DFT results

Q: What does r2SCAN meta-GGA give for NaLiZrSe3 [C2/m] (-0.8% biaxial strain in the (001) plane)?
A: The computed band gap is 1.39 eV.

Q: What does HSE06 hybrid DFT give for L12 Pt₃Ti [No. 221] (at p = 4 GPa)?
A: The computed band gap is 0.00 eV.

Q: What does DSH give for C₂SiZr [No. 156]?
A: The computed band gap is 1.44 eV.

Q: What does r2SCAN meta-GGA give for AgCuPd [No. 156]?
A: The computed band gap is 0.00 eV.

Task: estimate the rSCAN result for CN₃Ti₂V₂ [No. 44].
Answer: computed band gap 0.00 eV

Q: What does HISS+SOC give for Ge₂Hf₂NbTa [No. 115]?
A: The computed band gap is 0.00 eV.

Task: estimate the HSE06 hybrid DFT result for C₂Ta₂Zr [No. 71].
Answer: computed band gap 0.00 eV

Q: What does HSE06 hybrid DFT give for Ge₄Pb₇Sn [No. 156]?
A: The computed band gap is 0.00 eV.

Q: What does r2SCAN+rVV10 give for MoS₄Ti [No. 160]?
A: The computed band gap is 0.00 eV.

Task: estimate the evGW0@r2SCAN result for LaNbS4 [C2/c].
Answer: computed band gap 1.33 eV

Q: What does DFT (PBEsol) give for AlNbW [No. 74]?
A: The computed band gap is 0.00 eV.

Q: What does HSE12 give for Pt₂Si₂Zn [No. 12] (in the MgPt₂Si₂ lattice)?
A: The computed band gap is 0.00 eV.

Task: estimate the HSE12s result for Nb2Mo3N5 [P-6m2] (on the lattice of W2Mo3N5).
Answer: computed band gap 0.00 eV

As measured, unstrained SrTe (Fm-3m) has a smallest direct gap of 3.6 eV (optical spectroscopy).
Task: estimate the GW (G₀W₀@r2SCAN) result for strontium telluride [No. 194] (+2.4% strain applied along the [112̄0] axis).
Answer: computed band gap 3.14 eV

Q: What does HSE06 hybrid DFT give for As₄B₂Ga₃Sb [No. 8]?
A: The computed band gap is 0.63 eV.

Q: What does HSE06 hybrid DFT give for WTe3Se8 [R-3m] (at 4 GPa)?
A: The computed band gap is 0.00 eV.

In experiments on unstrained MoN (phase not stated), the band gap is 0 eV (a metal, no gap).
Q: What does HSE06 hybrid DFT give for molybdenum mononitride [No. 194] ((101̄0) in-plane biaxial strain of +2.4%)?
A: The computed band gap is 0.00 eV.

Q: What does DFT-LDA give for Zn2Hg4Se5Te [P3m1] (+3% biaxial strain in the (10-10) plane)?
A: The computed band gap is 0.00 eV.

Q: What does PBEsol+D3(BJ) give for F₂KNa [No. 166]?
A: The computed band gap is 6.27 eV.

Task: estimate the DSH result for Al₃GaP₂Sb₂ [No. 115] (+1% strain applied along the [001] axis).
Answer: computed band gap 1.56 eV

Task: estimate the HSEsol result for AuCaSi [No. 187] (in the SrAuSi lattice).
Answer: computed band gap 0.00 eV

Task: estimate the HSE06 hybrid DFT result for AlCaGePd [No. 160].
Answer: computed band gap 0.00 eV

Task: estimate the HSEsol result for CdO₆Sn₂Sr [No. 146].
Answer: computed band gap 3.10 eV

Task: estimate the HSE06 hybrid DFT result for CsK2F3 [P-3m1].
Answer: computed band gap 7.75 eV